Calculated properties

## RbIn5S8 (C2/m), As substituting for S (site 4 of 4), 1 in 16
PBEsol results
total magnetic moment per cell: 0.981 μB
maximum spin magnetic moment on a single atom: 0.252 μB

## Cu2SiSe3 (#36)
PBEsol results
electron band mass: 0.08 mₑ

## (10-10)-oriented AlTaZrC surface (#186), 8.2 Å film
PET-MAD-S 1.6 (machine-learned potential) results
surface formation energy: 2.58 J/m²

## Pb4Mg3S3Se4 (#8), Sb(Se) center (site 4 of 4), 1 in 12
r²SCAN+rVV10 results
remark: doubtful: the moment doesn't fit the electron count, so bands are partly filled on this k-mesh
total magnetic moment per cell: 0.556 μB
maximum spin magnetic moment on a single atom: 0.127 μB

## MoTaHf2Si2 (#26), Ta(i)^{×} center, 24-atom cell
HSEsol results
density of states within about 0.4 eV of the Fermi energy: 0.265 states/eV per atom

## (010)-oriented In2TeMoO8 surface (#65), 10.4 Å film
HSE06 results
remark: doubtful: the cell's symmetry or starting geometry may have kept it from a lower structure
theoretical minimum direct energy gap: 0.622 eV

## ScYSb2 (#166), Ge(Sb) center, 1 in 14
PBEsol results
density of states within about 0.4 eV of the Fermi energy: 0.235 states/eV per atom

## MgSn2 (P-62m), Au substituting for Mg, 1 in 12
PBEsol results
remark: doubtful
lattice constant c: 5.059 Å

## MoZrTi2Se8, freestanding sheet
r²SCAN+D3(BJ)-ATM results
workfunction: 5.59 eV

## silver gallate (AgGaO2) (#33), (010) face, 3.5 Å film
r²SCAN results
valence band maximum below the vacuum level: 6.44 eV

## (001)-oriented Al3Ag surface (#129), 15.8 Å film
HSE06 results
theoretical Eg: 0.00 eV

## PtBaP2 (#10), V(P)^{×} center, 32-atom cell, from the pure elements
HSE06 results
remark: doubtful: it includes the strain energy of another functional's geometry
formation enthalpy: 2.35 eV

## In3Ag8Sr3 (#12), V(Ag)^{×} center (6-fold site), 28-atom cell
HSE06 results
density of states within about 0.4 eV of the Fermi energy: 0.401 states/eV per atom

## InAu2SbBi2 (R3m), (11-20) surface, 7.1 Å film
PBEsol results
mean distance to the closest neighbouring atom: 2.833 Å
separation of the film's two opposite outermost atomic planes: 4.943 Å
shortest interatomic distance: 2.723 Å

## Fe3Ni (R-3m)
HISS results
density of states within about 0.2 eV of the Fermi energy: 0.245 states/eV per atom
spin polarization near EF: -14.65 %
maximum spin magnetic moment on a single atom: 3.067 μB

## PdHf2H2 (#139), V(Pd)^{×} center, 25-atom cell, from the pure elements
r²SCAN+D3(BJ)+SOC results
remark: doubtful: it includes the strain energy of another functional's geometry
formation enthalpy: 2.65 eV

## niobium(IV) selenide (NbSe2) (#194), Ti(Nb) center (site 2 of 2), 25% Ti
vdW-DF-C09 results
density of states within about 0.4 eV of the Fermi energy: 0.594 states/eV per atom

## ZrPbK2Se4 (#10), K(Zr)^{×} center, 32-atom cell, from the pure elements
r²SCAN results
formation enthalpy: 3.61 eV

## C40 titanium disilicide (#180)
PBEsol results
E_form: -0.66 eV/atom
expt.: TiSi2 (Fddd): formation enthalpy = -160 kJ/mol (mass spectrometry)

## Al3Ru4Mo (#123), Al(Ru)^{×} center, 32-atom cell
PBEsol results
remark: doubtful: the average over energy may be far from the value at the Fermi level itself, and can even change the other way
density of states within about 0.4 eV of the Fermi energy: 0.361 states/eV per atom

## Mn2TiO6 (#162)
PBEsol results
remark: not the ground state
minimum optical phonon frequency ω_min at the Γ point (imaginary modes negative): 221.4 cm-1

## (101)-oriented SnGa2In surface (#129), 12.3 Å film
PET-OMat-S (machine-learned potential) results
surface formation energy: 0.36 J/m²

## NbRhNi (Amm2), (010) surface, 7.2 Å film
r²SCAN+rVV10 results
density of states within about 0.2 eV of the Fermi energy: 0.920 states/eV per atom

## (111)-oriented WRb2Br6 surface (#225), 6.0 Å film
optB88-vdW results
density of states within about 0.2 eV of the Fermi energy: 1.377 states/eV per atom